Simulation summary

LAK gives LiMgPt4 (P-6) a near-Fermi-level density of states (DOS, window half-width ≈ 0.2 eV) of 0.426 states/eV per atom.

EAM (force field) predicts that Co2Ag2Al3 (Cm) (+2% uniaxial strain along [001], other dimensions held) (remark: doubtful: it relaxed to a cell whose proportions differ from the given one's by over 8%) has a strain energy of 3.776 meV/atom and a uniaxial stress (tension positive) of 3.844 GPa.

WC gives Sr2PbTiO6 (P4/mmm) (remark: doubtful: it includes the strain energy of another functional's geometry) an enthalpy of formation of -2.41 eV atom⁻¹.

PBEsol gives Fe₂CoCu (P2/m) (+3.6% biaxial strain in the (001) plane) a near-Fermi-level density of states (DOS, window half-width ≈ 0.2 eV) of 0.974 states/eV per atom, an avg. Fermi velocity vF of 2.689 10⁵ m/s, a DOS spin polarization near EF of -61.59 % and a maximum local spin moment of 2.607 μB.

LDA predicts that GeC (P6₃/mmc) (remark: without LO-TO splitting) has a highest phonon wavenumber at q = 0 (without LO–TO splitting) of 892 cm^-1.

PBEsol gives V₂WCrN₂ (P4mm) an enthalpy of formation of -0.81 eV atom⁻¹.

GFN1-xTB (tight binding) gives WSSe (P-3m1) (+2% uniaxial strain along [11-20]) a theoretical direct gap Eg,dir of 1.923 eV. Measurements on WSSe (alloy, P63/mmc) find an optical gap of 1.77 eV (1 layer, micro-photoluminescence peak).

PBE predicts that Ti4NbN5 (C2/m) (+2.25% biaxial strain in the (100) plane) has a volume of 10.1 Å³/atom.

PBEsol gives MgZnSc₄O₈ (F-43m) (-2.4% uniaxial strain along [001]) a hole conductivity effective mass (directional harmonic mean) of 1.235 m_e, a strain energy of 3.297 meV/atom and a uniaxial stress (tension positive) of -3.464 GPa.

PBEsol gives wurtzite CdS (P63mc) a theoretical density of 4.833 g cm⁻³, an average nearest-neighbour interatomic distance of 2.525 Å, a lattice parameter a of 4.130 Å, a c of 6.722 Å and a mean Cd-site bond distance (CN = 4) of 2.526 Å. As measured, CdS (P63mc) has a density of 4.82 g/cm³ (greenockite, hexagonal) and a = 4.136, c = 6.714 Å (hexagonal, 300 K).

SCAN predicts that WMn (Pm-3m) (remark: not the ground state; doubtful) has a net spin moment of 0.58 μ_B/atom.

PBEsol predicts that Cd₅HgS₃Se₃ (Cm) (+3% biaxial strain in the (001) plane, other dimensions held) has a me* of 0.04 m_e.

PBEsol predicts that cubic Cs₃AlF₆ (-0.5% uniaxial strain along [110]) has a theoretical direct gap Eg,dir of 6.492 eV.

PBE predicts that ZnSiN2 (P-6m2) has a volume of 11.9 Å³/atom.

PBE gives Sc3In2N5 (I4/mmm) (+0.75% uniaxial strain along [001]) a volume of 12.2 Å³/atom.

r2SCAN gives CoAgSi₂ (Pmn2₁) an enthalpy of formation of 0.13 eV atom⁻¹.